ZnSnO<sub>3</sub>, 2D sheet, two monolayers in the same orientation, oxygen above oxygen
functional: rev-vdW-DF2
binding energy of the two layers: 0.165 J/m²

NbVCr<sub>4</sub> [F-43m], SL with (m, n) = (1, 1)
functional: DFT (PBEsol)
remark: doubtful: two programs disagree under PBEsol
refractive index at 589 nm: 4.667
extinction coefficient at 589 nm: 5.155

TaRuGe [Pnma]
functional: DFT (r2SCAN)
density of states within about 0.4 eV of the Fermi level: 0.567 states/eV per atom

purple plague (AuAl<sub>2</sub>) [Fm-3m]
functional: DFT (r2SCAN)
bulk modulus: 119 GPa

CuGeAsTe [R3m]
functional: WC
calculated band gap: 0.00 eV

IrRhSi<sub>2</sub> [P2<sub>1</sub>/m], SL with (m, n) = (1, 1)
functional: DFT (r2SCAN)
density of states within about 0.4 eV of the Fermi level: 0.320 states/eV per atom

Al<sub>2</sub>SeSBrCl [Pm], SL with (m, n) = (1, 1)
functional: G0W0+BSE
reflectance at 589 nm: 11.36 %
refractive index at 589 nm: 2.017

Cu<sub>2</sub>GeSTe<sub>2</sub> [Imm2]
functional: DFT (r2SCAN)
lattice constant a: 4.182 Å
lattice constant b: 12.25 Å
lattice constant c: 5.567 Å
density: 5.671 g/cm³
mean distance to the nearest neighbour: 2.386 Å
mean distance from Ge to its 4 nearest neighbours: 2.524 Å

LaYC<sub>4</sub> [P4/nmm], SL with (m, n) = (2, 2)
functional: PET-OMat-S (machine-learned potential)
bulk modulus: 99 GPa

C11b Cr<sub>2</sub>Al [I4/mmm]
functional: AM05
density of states within about 0.4 eV of the Fermi level: 0.776 states/eV per atom

rocksalt InN
functional: PET-OMat-S (machine-learned potential)
volume: 13.1 Å³ per atom
lab value: InN (P63mc): volume = 15.39 Å³/atom (diffraction)

AuIn<sub>2</sub>Sn<sub>2</sub>Sb [P2/m], SL with (m, n) = (1, 1)
functional: r²SCAN+D3(BJ)-ATM
volume: 27.3 Å³ per atom